{"compound": "monoclinic CGe9", "space_group": "#8", "system": "-1.5% biaxial strain in the (010) plane", "method": "PET-MAD-S 1.6 (machine-learned potential)", "average volume per atom [Å^3/atom]": 19.9}
{"compound": "trigonal MgO2Zn", "space_group": "#164", "method": "PBEsol", "average volume per atom [Å^3/atom]": 9.5}
{"compound": "Ca3Pb", "space_group": "Pm-3m", "system": "+0.8% uniaxial strain along [001]", "method": "PET-OMAD-S (machine-learned potential)", "average volume per atom [Å^3/atom]": 31.3}
{"compound": "tetragonal GeSbScSe4", "space_group": "#119", "method": "PBEsol", "average volume per atom [Å^3/atom]": 24.1}
{"compound": "tetragonal MgNbO6Ta", "space_group": "#113", "system": "-0.8% uniaxial strain along [001]", "method": "PBEsol", "average volume per atom [Å^3/atom]": 11.3}
{"compound": "tetragonal N2NbZr", "space_group": "#123", "system": "-3.6% biaxial strain in the (110) plane", "method": "PBE", "average volume per atom [Å^3/atom]": 10.8}
{"compound": "fcc Al", "experiment": "volume = 16.41 Å³/atom (diffraction)", "method": "SevenNet-l3i5 (machine-learned potential)", "average volume per atom [Å^3/atom]": 16.5}
{"compound": "tetragonal CdTe2Zn", "space_group": "#115", "method": "revTPSS", "average volume per atom [Å^3/atom]": 31.4}
{"compound": "trigonal Al2CuNi", "space_group": "#156", "method": "EAM (force field)", "remark": "doubtful: it relaxed to a cell whose proportions differ from the given one's by over 8%", "average volume per atom [Å^3/atom]": 14.1}
{"compound": "tetragonal CuNi2", "space_group": "#139", "system": "+1% biaxial strain in the (001) plane", "method": "PBEsol", "average volume per atom [Å^3/atom]": 10.7}
{"compound": "tetragonal AsKMn", "space_group": "#129", "method": "PBEsol", "average volume per atom [Å^3/atom]": 23.3}
{"compound": "orthorhombic FeNbO4", "space_group": "#65", "system": "-1% biaxial strain in the (001) plane", "experiment": "unstrained FeNbO4 (P2/c): volume = 10.82 Å³/atom (diffraction)", "method": "CHGNet 0.3.0 (machine-learned potential)", "remark": "not the ground state", "average volume per atom [Å^3/atom]": 11.4}
{"compound": "InGa2AlSe6", "space_group": "R3", "system": "+2.4% biaxial strain in the (0001) plane", "method": "PBEsol", "average volume per atom [Å^3/atom]": 22.7}
{"compound": "orthorhombic N2NbTi", "space_group": "#25", "method": "PBEsol", "average volume per atom [Å^3/atom]": 10.1}
{"compound": "Ti4CrMoN6", "space_group": "C2/m", "system": "+1.2% uniaxial strain along [100]", "method": "PBEsol", "average volume per atom [Å^3/atom]": 9.3}
{"compound": "wurtzite HgTe", "system": "started as Cmc21", "experiment": "HgTe (F-43m): volume = 33.85 Å³/atom (diffraction)", "method": "Stillinger-Weber (force field)", "average volume per atom [Å^3/atom]": 33.7}
{"compound": "trigonal BaO3Sr2", "space_group": "#164", "system": "-2% uniaxial strain along [0001]", "method": "PBEsol", "average volume per atom [Å^3/atom]": 18.0}
{"compound": "rhombohedral CsF2Na", "space_group": "#166", "system": "+1.5% biaxial strain in the (0001) plane", "method": "PET-OMAD-S+D3(BJ) (machine-learned potential)", "average volume per atom [Å^3/atom]": 18.3}
{"compound": "CuMn2BiSe4", "space_group": "Cm", "method": "PBEsol", "average volume per atom [Å^3/atom]": 23.9}
{"compound": "hexagonal S4VW", "space_group": "#187", "system": "-1% biaxial strain in the (0001) plane", "method": "PBE+D3(BJ)", "average volume per atom [Å^3/atom]": 16.6}
{"compound": "Sc2AlInN4", "space_group": "Cm", "method": "PET-OMat-S (machine-learned potential)", "average volume per atom [Å^3/atom]": 11.2}
{"compound": "tetragonal CNi8O", "space_group": "#123", "method": "PBEsol", "average volume per atom [Å^3/atom]": 10.1}
{"compound": "tetragonal HfO6Sr2Zr", "space_group": "#99", "method": "SevenNet-l3i5 (machine-learned potential)", "average volume per atom [Å^3/atom]": 14.6}
{"compound": "hexagonal AuCo2", "space_group": "#194", "system": "at 6 GPa", "method": "MACE-MPA-0 (machine-learned potential)", "average volume per atom [Å^3/atom]": 13.2}
{"compound": "K2AgGaCl6", "space_group": "Fm-3m", "system": "-1% biaxial strain in the (111) plane", "method": "PBEsol", "average volume per atom [Å^3/atom]": 24.7}
{"compound": "orthorhombic B7Eu3V", "space_group": "#63", "method": "PBE+U", "average volume per atom [Å^3/atom]": 12.8}
{"compound": "orthorhombic Mo4W3", "space_group": "#69", "system": "-1.6% biaxial strain in the (001) plane", "method": "EAM (force field)", "average volume per atom [Å^3/atom]": 15.5}
{"compound": "CuAu-ordered AsGa2Sb", "space_group": "#115", "system": "-0.8% biaxial strain in the (110) plane", "method": "LDA", "average volume per atom [Å^3/atom]": 25.0}
{"compound": "monoclinic In6Se7", "space_group": "#11", "system": "-1.6% uniaxial strain along [010]", "experiment": "unstrained In6Se7 (P21): volume = 25.55 Å³/atom (diffraction)", "method": "r²SCAN", "average volume per atom [Å^3/atom]": 26.3}
{"compound": "tetragonal Al2NiRu", "space_group": "#139", "method": "TPSS", "average volume per atom [Å^3/atom]": 12.6}
{"compound": "tetragonal CKPTi2", "space_group": "#99", "method": "PET-MAD-S 1.6 (machine-learned potential)", "average volume per atom [Å^3/atom]": 22.0}
{"compound": "NiAs-type NbS", "space_group": "#194", "experiment": "volume = 15.42 Å³/atom (diffraction)", "method": "r²SCAN", "average volume per atom [Å^3/atom]": 15.6}